First-principles data

- magnesium orthotitanate (Pbam): PET-MAD-S 1.6 (machine-learned potential) V/N 10.2 Å^3/atom
- V-Rh-Sn compound VRhSn (F-43m): B1WC V/N 17.6 Å^3/atom
- Ti-Hf-Nb-In compound Ti6HfNb2In3 (Cmmm), -2.4% biaxial strain in the (001) plane: DFT-r2SCAN V/N 18.4 Å^3/atom
- lithium calcium phosphide (LiCaP) (P-6m2): MS2 V/N 19.8 Å^3/atom
- delta-WN (P-6m2): DFT-PBEsol V/N 10.1 Å^3/atom [measured: volume 10.23 Å³/atom (diffraction)]
- SbSO (I4/mmm), -2% uniaxial strain along [110]: AM05 V/N 17.3 Å^3/atom
- ordered TiZrGe0.5Si0.5 (P4mm): DFT-HSE06 V/N 18.0 Å^3/atom
- LaCl2Br (R-3m): rVV10 V/N 27.9 Å^3/atom
- Mg-Zn-Cu compound Mg4ZnCu3 (P4/mmm): r²SCAN+SOC V/N 15.7 Å^3/atom
- KHBrI (Pm): DFT-r2SCAN V/N 38.7 Å^3/atom
- Ga3AsSb2 (I-4m2): DFT-PBEsol V/N 26.5 Å^3/atom
- gallium scandium oxide (Ga3ScO6) (R-3): BEEF-vdW V/N 11.1 Å^3/atom
- ordered MgS0.5Te0.5 (Pmn21), at 1.5 GPa: DFT-r2SCAN V/N 26.8 Å^3/atom
- Sr3CaSe4 (Cmmm): SCAN+rVV10 V/N 29.4 Å^3/atom
- Ba2SeH2 (P-3m1), at 4 GPa: DFT (LDA) V/N 23.4 Å^3/atom
- yttrium lead germanide (Y4Pb7Ge) (Cm): DFT-r2SCAN V/N 27.6 Å^3/atom